Calculated properties

LDA gives KLaAl2Ge2 (space group Pmm2) (remark: doubtful: it includes the strain energy of another functional's geometry) a formation energy from the elements of -0.34 eV atom⁻¹.

PET-OMAD-S (machine-learned potential) predicts that YSc4N5 (space group R-3m) has a lowest q = 0 optical phonon frequency ν_opt (minus sign if imaginary) of 116.3 1/cm.

GGA-PBE gives TaVS5 (space group I4mm) a formation energy from the elements of -0.42 eV atom⁻¹.

GGA-PBEsol predicts that CuPt-ordered In2PAs (-1% biaxial strain in the (0001) plane) has an average volume per atom of 26.3 A^3/atom.

LDA predicts that Hg2STe (space group P4/nmm) (at 3 GPa) has an average volume per atom of 22.8 A^3/atom.

LDA gives HfSi3C3Sn (space group P3m1) a mean density of states in a window of roughly ±0.2 eV centred on E_F of 0.342 states/eV per atom.

PET-OMat-S (machine-learned potential) predicts that AlMoCo4 (space group F-43m) has a lowest q = 0 optical phonon frequency ν_opt (minus sign if imaginary) of -90.76 1/cm.

PET-MAD-S 1.6 (machine-learned potential) gives Ga3AlP3Sb (space group Pmm2) an average volume per atom of 22.3 A^3/atom.

PBE+D4 predicts that NaCl-type CdS (started as Pmmn) has a relative energy vs. the sphalerite-type polymorph of 52.34 meV/atom.

GGA-PBEsol gives Ta2W3 (space group Fmmm) (+2.4% biaxial strain in the (010) plane) an average volume per atom of 16.7 A^3/atom.

PBE+D3(BJ) predicts that 1T-HfSe2 (space group P-3m1) (+0.8% uniaxial strain along [11-20]) has an average volume per atom of 24.3 A^3/atom.

GGA-PBEsol predicts that rock-salt AlP has a mean density of states in a window of roughly ±0.2 eV centred on E_F of 0.333 states/eV per atom, an average Fermi velocity of 6.649 10⁵ m/s, a shear modulus (VRH average) of 47.30 GPa, an aggregate Young's modulus Y (VRH) of 123.9 GPa, an elastic constant C11 of 206.3 GPa and an elastic constant C12 of 60.02 GPa.

PBE+U predicts that α-GdB3O6 has an average volume per atom of 10.2 A^3/atom. Experimentally, it has a volume of 9.81 Å³/atom (diffraction).

LDA gives cubic perovskite CsCdF3 (space group Pm-3m) (+2% biaxial strain in the (111) plane) an E(ε) − E(0) of 4.123 meV/atom and a mean in-plane stress σ_∥ (positive = tensile) of 1.927 GPa.

TPSS predicts that PbBi (space group R-3m) has a computed VBM–CBM gap of 0.00 eV.

optB88-vdW predicts that MgAgAs-type HfNiSn (-3% uniaxial strain along [111]) has a computed direct gap E_g,dir of 0.962 eV.

LDA predicts that hexagonal diamond Si (space group P63/mmc) (+0.5% biaxial strain in the (10-10) plane) has an average volume per atom of 19.7 A^3/atom. In experiments on unstrained Si (Fd-3m), the volume is 20.02 Å³/atom (diffraction).

GGA-PBE gives GaAlN2O8 (space group C2) a formation energy from the elements of -0.75 eV atom⁻¹.

EAM (force field) gives TiTaMo4 (space group Amm2) (+1.6% uniaxial strain along [001]) an E(ε) − E(0) of 3.360 meV/atom and a uniaxial stress σ (positive in tension) of 4.160 GPa.

MACE-MPA-0 (machine-learned potential) predicts that α-quartz SiO2 (space group P3221) has an energy relative to the rutile phase of -196.9 meV/atom.

PET-OMAD-S (machine-learned potential) gives delta2-MoN a formation energy from the elements of -0.62 eV atom⁻¹. Experimentally, MoN (phase not stated) has a formation enthalpy of -17 kcal/mol.

GGA-PBEsol predicts that TiAl (space group P-6m2) (-3% biaxial strain in the (0001) plane, other dimensions held) (remark: doubtful) has an E(ε) − E(0) of 25.24 meV/atom.

rVV10 predicts that ZrPtSe2Te2 (space group P2/m) has a mean density of states in a window of roughly ±0.2 eV centred on E_F of 0.322 states/eV per atom.

GGA-PBEsol predicts that Zn6S5Se (space group P3m1) (-3% biaxial strain in the (0001) plane) has a computed direct gap E_g,dir of 1.446 eV.

GW (G0W0 from PBE) gives α-MgCl2 (space group R-3m) (+1% biaxial strain in the (0001) plane) a computed direct gap E_g,dir of 7.991 eV. In experiments on unstrained MgCl2 (R-3m), the band gap is 7.5 eV (estimated from Cl K X-ray emission and absorption spectra).

RPBE predicts that Ga3AlN4 (space group Pm) (-1% biaxial strain in the (001) plane) has an effective mass of electrons of 0.21 m_e.

GGA-PBEsol predicts that NaPbAs (space group P4/nmm) has a density of 5.700 g/cm^3, a nearest-neighbor distance averaged over all atoms of 2.939 Å and an average distance from the Pb site to its 4 nearest neighbors of 2.997 Å.

GGA-PBE gives Pd2InSb (space group Pmma) (-2% biaxial strain in the (010) plane) a mean density of states in a window of roughly ±0.2 eV centred on E_F of 0.407 states/eV per atom, an E(ε) − E(0) of 6.449 meV/atom and a mean in-plane stress σ_∥ (positive = tensile) of -2.558 GPa.

GGA-PBEsol predicts that Li2SnWO6 (space group P4/m) (remark: doubtful) has a harmonic mean of the directional hole effective masses of 1.695 m_e.

r²SCAN predicts that HfTiIr2Si4 (space group Pm) (at 1.5 GPa) has a mean density of states in a window of roughly ±0.2 eV centred on E_F of 0.491 states/eV per atom.

revPBE predicts that FePt2Ni (space group P4/mmm) (+2% uniaxial strain along [001], other dimensions held) has a net spin moment of 1.19 Bohr magnetons per atom.

GGA-PBEsol gives CrTaSe2Te2 (space group P-6m2) (remark: not the ground state) a net spin moment of 0.31 Bohr magnetons per atom.